Calculated properties

Within PET-OMat-S (machine-learned potential), a neutral vacant nitrogen site (Va(N)) (site 2 of 8) in ordered Ge₀.₅Si₂.₅N₄ (space group No. 6) (relative to the pure elements, supercell of 28 atoms) is found to have a formation enthalpy of 4.6 eV.

A neutral vacant tellurium site (Va(Te)) (site 1 of 8) in BiGe₂Sb₃Te₈ (space group No. 1) (relative to the pure elements, supercell of 28 atoms) was studied in SevenNet-l3i5 (machine-learned potential), where its formation enthalpy equals 0.6 eV.

A two-dimensional structure of SSeW (space group No. 160) (layer count 3) was studied in HSE06@PBE (remark: doubtful), where its E_vac − E_VBM equals 5.8 eV.

the (001) zirconium disilicide surface (space group No. 63) (d_slab = 5.5 Å) was studied in DFT (PBE), where its work function φ equals 4.0 eV. When ZrSi2 (Cmcm) is measured, the work function is 3.8 eV (298 K).

A two-dimensional structure of ordered GaTe₀.₅Se₀.₅ (space group No. 160) (layer count 3) was studied in HSE06@PBE (remark: doubtful), where its E_vac − E_VBM equals 4.8 eV.

Within r2SCAN meta-GGA, a two-dimensional structure of rhombohedral graphite (carbon) (space group No. 166) (1-layer-thick film) (remark: doubtful) is found to have a work function φ of 4.3 eV. In the lab, C (graphene, P63/mmc) shows a work function of 4.6 eV (monolayer).

Within DFT (PBE), LaY (space group No. 166) is found to have a calculated energy gap of 0.0 eV. As measured, LaY (phase not stated) has a band gap of 0 eV (a metal, no gap).

A two-dimensional structure of MgO₂Sn (space group No. 39) (1-layer-thick film) was studied in DFT-LDA, where its calculated direct band gap equals 2.262 eV.

The (101) surface of SrNi2Ge2 (space group I4/mmm) (3.8 Å film) was studied in DFT (PBEsol), where its average DOS within approximately ±0.2 eV of the Fermi level equals 0.373 states/eV per atom.

Within DFT (PBE), niobium-site hafnium (Hf(Nb)) (next to 3 C and 3 O) in CNb₂O (space group No. 189) (Hf doping level: 5.56%) is found to have an average DOS within approximately ±0.4 eV of the Fermi level of 0.169 states/eV per atom.

Within PBE+D3, the (11-20) surface of Al2AsBi (space group R3m) (8.4 Å film) (remark: doubtful: it includes the strain energy of another functional's geometry) is found to have a surface formation energy of 0.6 J m⁻².

the (100) BCTi₂ surface (space group No. 11) (d_slab = 4.4 Å) was studied in PET-OMat-S (machine-learned potential), where its surface formation energy equals 1.6 J m⁻².